DFT results

PET-OMAD-S (machine-learned potential) predicts that the V_La^{0} defect (next to 2 Al, 8 La and 2 Mg) in Al1 La6 Mg1 (space group P4/mmm, tetragonal) (vs. pure elements, 32 atoms/cell) has a formation energy E_f of 0.94 eV.

rSCAN predicts that MoReSe4 (space group Cm) (remark: doubtful: it includes the strain energy of another functional's geometry) has a ΔHf of -0.45 eV atom⁻¹.

r²SCAN gives N5 Ti4 V1 (space group Immm, orthorhombic) a unit-cell parameter a of 2.980 Å, a unit cell dimension b of 4.216 Å, a c-axis length of 14.89 Å, a density of 5.548 g/cm³, a mean nearest-neighbor separation of 2.097 Å and a shortest interatomic distance d_min of 2.082 Å.

PBE+D3(BJ) gives a sheet of WMo3SeTe7 (space group Pm) (1 layer) a mean nearest-neighbor separation of 2.704 Å, a separation of the outermost nuclei along the surface normal of 10.65 Å, a unit-cell parameter a of 3.426 Å and a unit cell dimension b of 6.211 Å.

Experiment gives Ta2O5 (Amm2) a band gap of 4.0 eV (powder, diffuse reflectance). GLLB-SC predicts that Ta2O5 (space group Cmmm) has a calculated minimum vertical band gap of 5.007 eV.

rSCAN predicts that Li1 N6 Na1 Si4 (space group Cm, monoclinic) (remark: doubtful: it includes the strain energy of another functional's geometry) has an energy relative to the composition-weighted average of NaSi2N3 and LiSi2N3 in their Cmc21 forms of 12.05 meV per atom.

r²SCAN predicts that the FeSi-type RhSn (001) surface (10.2 Å thick film) has a calculated Eg of 0.00 eV.

PW91 gives Ba1 Pb1 Se6 V2 (space group P-6m2, hexagonal) (remark: doubtful: it includes the strain energy of another functional's geometry) an energy relative to the composition-weighted average of BaVSe3 and PbVSe3 in their P63/mmc forms of 4.349 meV per atom.